r2SCAN+rVV10 run on C40 VSi2 (P6422) finished: longitudinal sound speed cl = 9.28 km s⁻¹, transverse elastic wave velocity = 5.88 km s⁻¹, θD = 831 K; vs experiment: longitudinal speed of sound = 8.757 km/s (ultrasonic), transverse speed of sound = 5.54 km/s (by ultrasonic measurement), Debye temperature = 665 K (calorimetric, low-temperature specific heat)
revPBE+D3 run on La2S3 (Pnma) finished: longitudinal sound speed cl = 4.94 km s⁻¹, transverse elastic wave velocity = 2.71 km s⁻¹, θD = 311 K; vs experiment: Debye temperature = 317 K (α)
RPBE run on orthorhombic samarium orthochromite finished: longitudinal sound speed cl = 6.32 km s⁻¹, transverse elastic wave velocity = 3.48 km s⁻¹, θD = 506 K
MS2 run on YCo₃B₂ (P6/mmm) finished: longitudinal sound speed cl = 7.25 km s⁻¹, transverse elastic wave velocity = 4.38 km s⁻¹, θD = 653 K; vs experiment: Debye temperature = 573 K (calorimetric, specific heat)
PBEsol run on Co₃Sn₂S₂ (R3̄m) finished: longitudinal sound speed cl = 5.27 km s⁻¹, transverse elastic wave velocity = 2.97 km s⁻¹, θD = 398 K
PBE run on LuNiSi₃ (Cmmm) finished: longitudinal sound speed cl = 5.95 km s⁻¹, transverse elastic wave velocity = 3.54 km s⁻¹, θD = 463 K
vdW-DF-cx run on B20 FeGe (P213) finished: longitudinal sound speed cl = 5.94 km s⁻¹, transverse elastic wave velocity = 3.28 km s⁻¹, θD = 472 K; vs experiment: Debye temperature = 390 K (cubic B20, single crystal, calorimetric, low-temperature specific heat)
SCAN run on Ta (Im-3m) finished: longitudinal sound speed cl = 4.04 km s⁻¹, transverse elastic wave velocity = 1.79 km s⁻¹, θD = 231 K; vs experiment: longitudinal speed of sound = 4159 m/s (293 K), transverse speed of sound = 2040 m/s (polycrystal), Debye temperature = 240 K (compiled low-temperature limit)
r2SCAN+D3 run on Ba₄Ag₃Ge₂₀ (Pm3̄n) finished: longitudinal sound speed cl = 4.06 km s⁻¹, transverse elastic wave velocity = 2.14 km s⁻¹, θD = 248 K; vs experiment: Debye temperature = 323 K (type-I clathrate, calorimetric, heat capacity)
PBE run on GdAgGe (P-62m) finished: longitudinal sound speed cl = 4.03 km s⁻¹, transverse elastic wave velocity = 2.32 km s⁻¹, θD = 275 K
AM05 run on LaFe₄Sb₁₂ (Im3̄) finished: longitudinal sound speed cl = 4.68 km s⁻¹, transverse elastic wave velocity = 2.74 km s⁻¹, θD = 322 K; vs experiment: longitudinal speed of sound = 4.6 km/s (skutterudite, 298 K, 99% dense), transverse speed of sound = 2.71 km/s (skutterudite, 298 K, 99% dense), Debye temperature = 305 K
revPBE run on YAB (yttrium aluminium borate) finished: longitudinal sound speed cl = 8.94 km s⁻¹, transverse elastic wave velocity = 4.79 km s⁻¹, θD = 745 K; vs experiment: Debye temperature = 820 K (calorimetric, approximate, from specific heat at 1.5-25 K)
revTPSS run on L10 PtHg finished: longitudinal sound speed cl = 3.59 km s⁻¹, transverse elastic wave velocity = 1.58 km s⁻¹, θD = 205 K; vs experiment: PtHg (tetragonal, P4/mmm): Debye temperature = 206 K (from recoil-free fraction, in two-phase PtHg/Hg2Pt sample, 199Hg Mössbauer spectroscopy)
BEEF-vdW run on chalcopyrite CdSnAs2 (I-42d) finished: longitudinal sound speed cl = 3.72 km s⁻¹, transverse elastic wave velocity = 2.04 km s⁻¹, θD = 215 K; vs experiment: transverse speed of sound = 2.06 km/s, Debye temperature = 234 K (chalcopyrite, calorimetric, 0 K value, low-temperature specific heat)
vdW-DF-cx run on CsCl-type caesium iodide finished: longitudinal sound speed cl = 2.29 km s⁻¹, transverse elastic wave velocity = 1.37 km s⁻¹, θD = 126 K; vs experiment: longitudinal speed of sound = 2.225 km/s (CsCl type, 286 K, Hill average of single-crystal elastic constants, ultrasonic pulse), transverse speed of sound = 1.276 km/s (CsCl type, 286 K, Hill average from single-crystal constants, ultrasonic pulse), Debye temperature = 127 K (CsCl type, 298 K)
optB88-vdW run on dicalcium cuprate (Immm) finished: longitudinal sound speed cl = 6.99 km s⁻¹, transverse elastic wave velocity = 3.95 km s⁻¹, θD = 551 K; vs experiment: Debye temperature = 521 K (single crystal, calorimetric, heat capacity)
vdW-DF-cx run on chalcopyrite zinc tin diarsenide finished: longitudinal sound speed cl = 4.29 km s⁻¹, transverse elastic wave velocity = 2.39 km s⁻¹, θD = 268 K; vs experiment: transverse speed of sound = 2.49 km/s, Debye temperature = 270 K (from elastic constants)
optB88-vdW run on 1T-HfTe2 (P-3m1) finished: longitudinal sound speed cl = 2.61 km s⁻¹, transverse elastic wave velocity = 1.59 km s⁻¹, θD = 161 K
BEEF-vdW run on bismuth copper selenium oxide (P4/nmm) finished: longitudinal sound speed cl = 3.54 km s⁻¹, transverse elastic wave velocity = 1.78 km s⁻¹, θD = 222 K; vs experiment: longitudinal speed of sound = 3290 m/s, or 3.29 km/s (298 K), transverse speed of sound = 1.9 km/s (polycrystal, 295 K, ultrasonic pulse-echo), Debye temperature = 243 K (298 K, from elastic constants)
PBEsol run on thulium nickel borocarbide (I4/mmm) finished: longitudinal sound speed cl = 6.05 km s⁻¹, transverse elastic wave velocity = 3.05 km s⁻¹, θD = 461 K; vs experiment: TmNi2B2C (phase not stated): Debye temperature = 320 K (1.5 to 400 K, calorimetric, specific heat)
revPBE run on Nd₃Ni₁₃B₂ (P6/mmm) finished: longitudinal sound speed cl = 5.23 km s⁻¹, transverse elastic wave velocity = 2.83 km s⁻¹, θD = 393 K; vs experiment: Debye temperature = 285.9 K (calorimetric)
vdW-DF-cx run on C15 CsBi₂ finished: longitudinal sound speed cl = 2.45 km s⁻¹, transverse elastic wave velocity = 1.24 km s⁻¹, θD = 124 K; vs experiment: Debye temperature = 123 K (single crystal, calorimetric, low-temperature specific heat)
rVV10 run on cubic CoSe2 (Pa-3) finished: longitudinal sound speed cl = 4.91 km s⁻¹, transverse elastic wave velocity = 2.82 km s⁻¹, θD = 359 K; vs experiment: Debye temperature = 345 K (calorimetric, low-temperature specific heat)
revPBE+D3 run on pyrite-type nickel diselenide (Pa3̄) (remark: D3 may have made this false) finished: longitudinal sound speed cl = 4.91 km s⁻¹, transverse elastic wave velocity = 2.62 km s⁻¹, θD = 342 K; vs experiment: Debye temperature = 297 K (calorimetric, near 0 K, from T^3 law)